DFT results

According to G0W0 from PBEsol, Fe2CoNi in Fm-3m has a τ_e at 2 eV (G₀W₀, PBEsol starting point) of 2.0 fs, an inelastic mean free path λ for electrons at 2 eV from one-shot GW with a PBEsol starting point of 1.5 nm, an inelastic mean free path λ for electrons at 5 eV from one-shot GW with a PBEsol starting point of 1.1 nm, a τ_h at 2 eV (G₀W₀, PBEsol starting point) of 3.1 fs, an inelastic mean free path λ_h for holes at 2 eV from one-shot GW with a PBEsol starting point of 0.6 nm and an IMFP of majority-spin electrons relative to minority-spin electrons at 2 eV (single-shot GW, PBEsol orbitals) of 19.6.

At the r2SCAN+rVV10 level, BiTeSe3 in P2_1/m shows a width of the hyperbolic energy window of 0.00 eV, a C*_ab of 2, a color coordinate L* of 75, an a* of -1, a CIE 1976 colour parameter b* of 1 and a minimum plasma frequency over polarization directions of 1.04 eV.

According to HSE, AuGaTe2 in Ibam has a magnetization M of 0.00 μ_B/atom.

According to r²SCAN, the (110) surface plane of NbW2GeSi5 in I4mm has an E_surf of 2.19 J/m^2.

At the Boltzmann equation in the hybrid HSE06 level, FeAlBP3O12 in P63 (temperature: 300) (remark: without scattering by spins) shows a mean phonon thermal conductivity at 300 K from Boltzmann transport with the HSE06 hybrid functional of 5.17 W/mK.

According to r2SCAN+U, the (001) surface plane of LiCr(TeO3)2 in P2_1 has an E_surf of 0.83 J/m^2.

According to HSE06+D3, PtS2 in P-3m1 has a calculated E_gap of 0.70 eV. When it is measured, the band gap is 0.95 eV.

According to r2SCAN, of the electrons alone, at long wavelengths, HfSi2O6 in C2 has a birefringence δ of 0.071 and an optical refractive index of 1.602.

At the r²SCAN level, Sc4Pt3Au in Im-3m shows a volume per atom of 18.1 Å3/atom.

At the r2SCAN+rVV10 level, In2WN4 in I-42d shows a K_0 of 141 GPa.

At the r2SCAN+rVV10 level, MgAl3(NO2)F12 in R-3m shows a shear modulus of elasticity of 47 GPa and an E of 115 GPa.

At the r²SCAN level, ordered GeSb0.5As1.5 in Pbam shows a magnetization M of 0.00 μ_B/atom.

According to Boltzmann transport at a constant relaxation time (r2SCAN's bands fitted to HSE06's, with spin-orbit coupling), K2Sb4S7 in C2/c has a conductivity effective mass m*_c at 600 K for a hole concentration of 10²¹ cm⁻³ of 3.76 mₑ, a Seebeck coefficient at 600 K and a hole concentration of 10²¹ cm⁻³ in the constant relaxation time approximation of 129 μV K⁻¹, a peak σS² along the most favorable axis relative to σS² along the least favorable axis at equal n-type doping (600 K) of 111.0, a peak σS² along the most favourable axis relative to σS² along the least favourable axis at equal p-type doping (600 K) of 3.5, an n-type Fermi surface complexity factor N_v*K* (10²¹ cm⁻³, 600 K) of 0.5 and a Fermi surface complexity factor at a hole concentration of 10²¹ cm⁻³ and 600 K of 0.5.

At the r2SCAN+rVV10 level, Cu2BeSnTe4 in I-4 shows a volume per atom of 26.6 Å3/atom.

According to r²SCAN, the (110) surface plane of Ca5Ga2Sb6 in Pbam has an E_surf of 0.56 J/m^2.

At the Ziman's formula (on r2SCAN's electron-phonon coupling, with PBEsol's spin-orbit correction) level, Ca2Th2N3 in R-3m (spin-orbit: if heavy) shows a relative increase in electron-phonon resistivity with temperature at 300 K in r²SCAN (spin-orbit correction included, if any) of 0.384 % per K.

At the r2SCAN, from the optical spectrum level, Mg7Ga3 in P6_3mc shows a free-carrier plasma frequency ω_p of 5.01 eV.

At the r²SCAN level, B22P3SeS3 in P-3m1 shows a volume per atom of 10.7 Å3/atom.

At the r2SCAN+rVV10 level, As4S4 in C2/c shows a volume per atom of 25.1 Å3/atom. As measured, it has a volume of 25.07 Å³/atom (diffraction).

According to r²SCAN, Ba(O2)3 in C2/c has a K_0 of 25 GPa.

At the vdW-DF3-opt2 level, Rb4Pd2PoSe2S in Pmma shows a D_calc of 5.29 g/cm3 and an energy relative to the most stable decomposition products of 19 meV atom⁻¹.

According to r²SCAN, SrNdGaGeO6 in P-1 has a volume per atom of 11.3 Å3/atom.

According to r²SCAN, tetragonal YC2 in I4/mmm has a D_calc of 4.49 g/cm3, a cohesive energy E_c of 6.81 eV atom⁻¹ and a total density of states (TDOS) at E_F of 0.247 per eV per atom. In the lab, it shows a density of 4.53 g/cm³ (tetragonal) and a cohesive energy of 6.81 eV per atom (tetragonal, atomization energy from thermochemical data at 298 K).

According to AMSET without the carriers' screening of phonons (r2SCAN's bands fitted to HSE06's, with spin-orbit coupling), Ga2Se5 in I4/m (temperature: 900, bands: hse06, carriers: holes, doping: 19) has a thermoelectric power from AMSET for 10¹⁹ holes/cm³ at 900 K of 569 μV K⁻¹, an AMSET-calculated p-type power factor maximized over carrier concentration at 900 K of 12.3 μW/(cm K²), a (S²σ)_max for hole doping along the highest-PF axis (AMSET, T = 900 K) of 15.2 μW/(cm K²), a p-type power factor anisotropy at 900 K (AMSET, best-axis peak over worst-axis value at the same doping) of 2.3 and a peak p-type ZT at 900 K with an assumed lattice thermal conductivity of 0.87.

At the r2SCAN+U level, WO3 in P2_1/c (temperature: 300) shows a κ_ph ∥ c (300 K, BTE, r2SCAN with Hubbard U) of 6.03 W/mK.

At the r²SCAN level, ordered Ge0.5Si0.5 in R-3m shows a shear modulus of elasticity of 63 GPa and an E of 152 GPa.

At the r2SCAN+rVV10 level, MgI in P6_3/mmc shows a D_calc of 3.44 g/cm3, an energy relative to the most stable decomposition products of 218 meV atom⁻¹ and a cohesive energy E_c of 2.33 eV atom⁻¹.

At the HSE level, MgSnVO3F3 in P2_1/c shows a phonon mean free path at 50% cumulative lattice thermal conductivity at 300 K (BTE, HSE06) of 32.7 nm and a proportion of heat-carrying phonon scattering due to 4-phonon interactions at 300 K (Peierls-Boltzmann equation, HSE06 hybrid functional) of 4.0 %.

According to HSE, Zn4SiO6 in I-42d has a calculated E_gap of 3.79 eV.

At the Meep, on r2SCAN level, CaRe4Si2 in Cmmm shows a contrast for dense lines and spaces on the mask of 93.2 % and a two-pitch best-focus delta of the mask of 7.6 nm.

According to HSE, ZnGe4P2 in I41/amd has a calculated minimum direct band gap of 0.12 eV.

According to r²SCAN, Al4Rh2O9 in P-3c1 (temperature: 300, grain: 200) has a lattice thermal conductivity along the most conductive direction at 300 K (BTE, r2SCAN) of 25.73 W/mK, a Tr(κ_L)/3 of the isotopically pure material at 300 K (BTE, r2SCAN functional) of 25.49 W/mK, a four-phonon contribution to the total scattering rate of heat-carrying phonons at 300 K (BTE, r2SCAN) of 1.7 %, a phonon MFP at 50% of cumulative κ_L at 300 K from the Boltzmann transport equation with r2SCAN of 128.3 nm, a κ_ph,a (300 K, r2SCAN BTE) of 25.73 W/mK and a component of the lattice thermal conductivity tensor along b at 300 K (DFT-r2SCAN, BTE) of 25.73 W/mK.